Crystal & Space group & System & Method & Remark & Result & measured \\
\hline
MgNi2Ga & Fm-3m & - & SOGGA & - & density of states within about 0.4 eV of the Fermi level 0.570 states/eV per atom & - \\
HfPdNiAl & P6̄m2, no. 187 & - & PBEsol & - & density of states within about 0.2 eV of the Fermi level 0.599 states/eV per atom; energy relative to the P-3m1 structure 11.99 meV/atom & - \\
SnHfSSe₃ & Pm, no. 6 & on the lattice of SnTiSSe3 & rVV10 & - & density of states within about 0.2 eV of the Fermi level 0.227 states/eV per atom; shear modulus (Hill average) 18.74 GPa; Young's modulus (Hill average) 49.40 GPa; Poisson's ratio (Hill average) 0.318 & - \\
Cu2CrSe4 & I-42m & +2% uniaxial strain along [001] & r2SCANh & - & calculated smallest direct gap 0.978 eV & - \\
TiPd4Ge3 & I4/mmm & - & HSE06 & - & bulk modulus 149 GPa & - \\
Ta₃Cr₇FeAl & P3m1, no. 156 & - & r2SCAN & - & density of states within about 0.4 eV of the Fermi level 0.830 states/eV per atom & - \\
MnFe2Sn & P4/mmm & on the lattice of MnFe2Al & PBEsol+DMFT & - & calculated band gap 0.0 eV & - \\
BaLaFeRuO6 & I-4 & - & r2SCAN & - & formation energy -2.4 eV per atom & - \\
K₂PbMo₂O₈ & R3̄m, no. 166 & - & PBEsol & - & formation energy -2.0 eV per atom & - \\
UFeGa & P6̄2m, no. 189 & +0.8% uniaxial strain along [0001] & PBEsol & - & magnetic moment 0.2 μB per atom & - \\
Cu₆PNbS₈ & P4̄m2, no. 115 & - & r2SCAN & - & volume 22 Å³ per atom & - \\
BaTiSe₃ (barium titanium selenide) & P6₃/mmc, no. 194 & -2% uniaxial strain along [0001] & r2SCAN & - & energy relative to the unstrained cell 3.275 meV/atom; uniaxial stress, positive in tension -1.813 GPa & - \\
Mg2SnO4 & C2/m & +1.5% uniaxial strain along [100] & PBEsol & - & calculated smallest direct gap 2.680 eV & - \\
SiC₂N₄ & Pn3̄m, no. 224 & +1% biaxial strain in the (001) plane & HSE06 & doubtful & hole mass (harmonic mean over directions) 0.842 m_e & - \\
Pt2Pd3Si4 & P3m1 & - & r2SCAN+rVV10 & - & formation energy -0.4 eV per atom & - \\
Pb₃GeS₂SeTe & I4mm, no. 107 & - & r2SCAN & - & calculated smallest direct gap 0.426 eV & - \\
AgNi₃Au₃In₃ & P3m1, no. 156 & - & vdW-DF-C09 & - & density of states within about 0.2 eV of the Fermi level 0.497 states/eV per atom & - \\
Hf₂Nb₂C₃ & C2/m, no. 12 & - & PBEsol+DMFT & - & largest lasting moment of a d shell in the paramagnet 0.069 μB; largest instantaneous moment of a d shell 1.671 μB; mass enhancement of the quasiparticles 1.052 & - \\
BaAgBr₆ & C2/m, no. 12 & - & HSE06 & - & density of states within about 0.2 eV of the Fermi level 0.216 states/eV per atom & - \\
Cu2HgSnS4 & I-42m & -3% biaxial strain in the (001) plane & r2SCAN+D3(BJ) & doubtful: the gap is so narrow that the bands may be crossed or inverted & calculated smallest direct gap 0.041 eV & unstrained Cu2HgSnS4 (I-42m): band gap = 0.9 eV (powder, diffuse reflectance) \\
MgNb2Pt4Zn & R-3m & - & PBEsol & - & calculated band gap 0.0 eV & - \\
C₂H₆ISb & Pbca, no. 61 & - & LDA & doubtful: it includes the strain energy of another functional's geometry & formation energy -0.2 eV per atom & - \\
MgScAu & P-62m & - & r2SCAN-L & doubtful: it includes the strain energy of another functional's geometry & formation energy -0.6 eV per atom & - \\
LaPtAlO₆ & P312, no. 149 & -2% biaxial strain in the (10-10) plane & PBEsol & - & volume 13 Å³ per atom & - \\
Hf₂TiSe₄Te₂ & Cm, no. 8 & - & r2SCAN+rVV10 & - & density of states within about 0.2 eV of the Fermi level 0.203 states/eV per atom & - \\
ZnSnCl₆ & R3̄, no. 148 & -1.5% biaxial strain in the (0001) plane & PBEsol & - & energy relative to the unstrained cell 1.912 meV/atom; mean in-plane stress, positive in tension -0.770 GPa & - \\
GaAl4As4Sb & Imm2 & -0.75% biaxial strain in the (001) plane & HSE06 & - & longest distance from As to its first shell of neighbours 2.470 Å; strain normal to the (001) plane 0.664 % & - \\
ZrCo5 & F-43m & - & PBEsol & - & density of states within about 0.2 eV of the Fermi level 1.274 states/eV per atom; spin polarisation near the Fermi level -71.15 %; shear modulus (Hill average) 82.56 GPa; Young's modulus (Hill average) 218.8 GPa; elastic constant C11 304.4 GPa; elastic constant C12 160.5 GPa & - \\
XeC₂O₄F₂ & C2/m, no. 12 & - & HSE06+D3(BJ) & - & electron effective mass 2.15 electron masses & - \\
Rb₂TeCl₄Br₂ & I4/mmm, no. 139 & +1.6% uniaxial strain along [110] & CHGNet 0.3.0 (machine-learned potential) & - & volume 34 Å³ per atom & - \\
GeSb₂Se₂Te₂ & R3̄m, no. 166 & at 0.5 GPa & TPSS & - & density of states within about 0.2 eV of the Fermi level 0.467 states/eV per atom & - \\
BaCu₂TiS₄ & I222, no. 23 & - & AM05 & - & electron effective mass 0.90 electron masses & - \\